Computed values

1. monoclinic Ba₃Zn₂P₄ (space group C2/m, No. 12): DFT-HSE06 formation energy from the elements -0.96 eV atom⁻¹
2. rhombohedral Zr₄O (space group R3̄, No. 148): DFT-r2SCAN surface energy of the most stable facet and termination 1.64 J m-2, Φ (lowest-energy face, lowest-energy termination) 3.77 eV
3. CaZnSi₂O₆ clinopyroxene: DFT-r2SCAN total magnetic moment per atom 0.00 μ_B/atom
4. orthorhombic KY₂AgS₄ (space group Cmcm, No. 63): r2SCAN+rVV10 minimum energy separation to the next conduction band for states near the CBM 0.00 eV, effective electron mass mn* in the direction of lowest mass 0.36 m0, electron effective mass in the heaviest direction 14.18 m0, splitting between the spin-up and spin-down conduction band minima 0.00 eV, splitting between the lowest and next conduction bands at the conduction band minimum 0.05 eV, smallest energy separation to the next band among states near the valence band maximum 0.13 eV
5. tetragonal MnNi₄Zn₃ (space group P4/mmm, No. 123): DFT-r2SCAN shear modulus μ 47 GPa, E 127 GPa
6. Sr4Al6WO16 (space group I-43m): r2SCAN+U ΔSCF, scaled to measurement (remark: in a strongly distorted host) estimated lowest 4f→5d absorption energy of Ce³⁺ 3.73 eV
7. tetragonal Li₄OCl₂ (space group I4/mmm, No. 139): DFT-r2SCAN shear modulus μ 29 GPa, E 72 GPa
8. tetragonal Sr₃Cu₂Sc₂O₅S₂ (space group I4/mmm, No. 139): DFT-HSE06 computed minimum direct band gap 3.05 eV, computed band gap with SOC 3.04 eV, mass density 4.81 g/cc, energy relative to competing phases 25 meV atom⁻¹ [observed: band gap 3.14 eV (undoped), optical gap 3.1 eV (at an unstated temperature)]
9. tetragonal In₅Bi₃ (space group I4/mcm, No. 140): RPBE (remark: −0.43 eV on another face) difference in adsorption energies ΔΔE_ads(CO − COOH) at the RPBE level -0.17 eV
10. rhombohedral Bi₂SeS₂ (space group R3̄m, No. 166): a fit to the RPA's screening (on r2SCAN's bands) inverse screening length μ 1.20 Å⁻¹
11. C54 titanium digermanide (space group Fddd, No. 70), (010) surface plane: DFT (LDA) surface energy per unit area 1.65 J m-2
12. hafnium lead carbide MAX phase: r2SCAN+rVV10 total magnetic moment per atom 0.00 μ_B/atom